DFT-PBEsol predicts that α-Co [P6_3/mmc] (+3.6% isotropic strain within the (0001) plane) has a computed band gap of 0.0 eV. Experiment gives unstrained Co (P63/mmc) a band gap of 0 eV (a metal, no gap).
HSE06@PBE predicts that ordered AlP0.5As0.5 [P3m1] has a computed band gap of 2.3 eV.